Simulation summary

crystal & space group & case & theory & remark & theoretical direct band gap [eV] & measured \\
\hline
Ge$_{2}$Ga$_{2}$O$_{5}$ & P$\bar{3}$m1, no. 164 & - & rev-vdW-DF2 & - & 0.970 & - \\
ordered In$_{0.5}$Al$_{0.5}$P$_{0.5}$As$_{0.5}$ & Pmm2, no. 25 & (001) biaxial strain, ε = -1.2% & GW (G₀W₀@PBE) & - & 1.534 & - \\
CoSbS & P213 & -1.5% uniaxial strain along [001], other dimensions held & LDA & - & 0.681 & unstrained CoSbS (Pbca): band gap 0.69 eV (thermal gap from high-temperature resistivity, Arrhenius fit of resistivity) \\
yttrium iodide & P$\bar{3}$1m, no. 162 & lattice parameters set to BiI$_{3}$ values & HSE06 & - & 3.789 & - \\
ordered Sc$_{0.25}$In$_{0.25}$Al$_{0.5}$N & I$\bar{4}$, no. 82 & - & HSE06 & - & 4.024 & - \\
19H-silicon carbide & P3m1, no. 156 & under uniaxial strain of +4.5% in the [0001] direction & PBEsol & - & 2.898 & unstrained SiC (cubic, F-43m): smallest direct gap 6.0 eV (300 K) \\
SnMgGe2N4 & Cm & +2.4% biaxial strain in the (001) plane & HSE06@PBE & - & 2.504 & - \\
CsCl-type rubidium iodide & Pm$\bar{3}$m, no. 221 & - & HSE06@PBE & - & 4.462 & RbI (rock salt, Fm-3m): band gap 6.3 eV (mostly low-temperature values) \\
LaSrAgTeO$_{6}$ & F$\bar{4}$3m, no. 216 & - & HSE06 & - & 1.435 & - \\
ordered Cd$_{0.5}$Zn$_{0.5}$S$_{0.5}$Se$_{0.5}$ & P3m1, no. 156 & (0001) biaxial strain, ε = +1.2% & PBE+D3(BJ) & - & 1.215 & Cd0.5Zn0.5S0.5Se0.5 (wurtzite, P63mc): band gap 2.45 eV (film, 300 K, optical transmission) \\
ordered In$_{0.5}$Ga$_{0.5}$Se & - & two-dimensional (2D) nanosheet & HSEsol & - & 2.346 & - \\
Zn$_{2}$HgSeTe$_{2}$ & P3m1, no. 156 & (0001) biaxial strain, ε = -1.2% & PBEsol0 & - & 0.499 & - \\
NbLaPb$_{2}$O$_{6}$ & Fm$\bar{3}$m, no. 225 & - & SCAN & - & 1.904 & - \\
trigonal selenium & - & (0001) biaxial strain, ε = +0.5% & LDA & - & 0.472 & unstrained Se (P3221): smallest direct gap 1.95 eV (at an unstated temperature) \\
AuSi$_{2}$N$_{3}$ & Cmc2$_{1}$, no. 36 & - & HSE06@PBE & - & 2.870 & - \\
lanthanum lutetium oxide & P3m1, no. 156 & +1.5% [11$\bar{2}$0] uniaxial strain, lateral dimensions fixed & HSE06@PBE & doubtful: the k-points may have missed a band edge, or a crossing of bands & 6.335 & unstrained LaLuO3 (perovskite, Pnma): optical gap 5.6 eV \\
GeSi$_{5}$C$_{5}$Sn & R3, no. 146 & (0001) biaxial strain, ε = +2% & LDA (VWN) & - & 1.817 & - \\
InGaS3 & Cm & +1.5% biaxial strain in the (010) plane & GW (G₀W₀@PBE) & - & 1.924 & unstrained InGaS3 (P61): band gap 2.73 eV (imaging spectroscopic ellipsometry) \\
rock salt zinc oxide & Fm$\bar{3}$m, no. 225 & - & GW (G₀W₀@PBE) & - & 3.397 & ZnO (P63mc): band gap 3.37 eV (300 K) \\
tetragonal BTO & P4mm, no. 99 & - & GW (G₀W₀@PBE) & - & 3.718 & smallest direct gap 3.05 eV (298 K, optical absorption) \\
half-Heusler PtHfGe & F$\bar{4}$3m, no. 216 & - & GW (G₀W₀@PBE) & - & 1.433 & - \\
ordered Hf$_{0.25}$Ti$_{0.75}$O$_{2}$ & Cm, no. 8 & (001) biaxial strain, ε = +2.4% & HSE06 & - & 4.010 & - \\
ordered Mg$_{0.5}$Zn$_{0.5}$F$_{2}$ & Cmmm, no. 65 & -2.25% biaxial strain parallel to (001), zero out-of-plane strain & PBE+D4 & - & 4.952 & - \\
ordered Ge$_{0.5}$Si$_{0.5}$O$_{2}$ & I$\bar{4}$, no. 82 & +2% [001] uniaxial strain, lateral dimensions fixed & HSE06@PBE & - & 6.685 & - \\
otavite (CdCO3) & R-3c & -3.6% biaxial strain in the (10-10) plane & HSE06@PBE & - & 5.366 & - \\
cesium iodide & Pm$\bar{3}$m, no. 221 & lattice parameters set to TlI values & PBE & - & 3.825 & unstrained CsI (CsCl type, Pm-3m): band gap 6.1 eV \\
ordered Sc$_{0.75}$In$_{0.25}$N & C2/m, no. 12 & - & HSE06 & - & 2.448 & - \\
ordered Hf$_{0.5}$Ti$_{0.5}$O$_{2}$ & P$\bar{4}$m2, no. 115 & - & HSE06 & - & 3.937 & - \\
PbFCl-type BaFBr & - & under uniaxial strain of -1.2% in the [110] direction & PBE & - & 4.761 & unstrained BaFBr (P4/nmm): band gap 8.3 eV (excitation spectrum threshold) \\
ordered Si$_{0.5}$Sn$_{0.5}$ & P6$_{3}$mc, no. 186 & (0001) biaxial strain, ε = +0.5% & TPSS & doubtful: the gap is so narrow that the bands may be crossed or inverted & 0.118 & - \\
magnesium germanium nitride & P3m1, no. 156 & 12 GPa & PBEsol & - & 0.563 & MgGeN2 (Pna21): band gap 4.28 eV (film, optical transmittance) \\
fluorite-type magnesium fluoride & - & - & PBE0 & - & 10.17 & MgF2 (P42/mnm): band gap 12.2 eV \\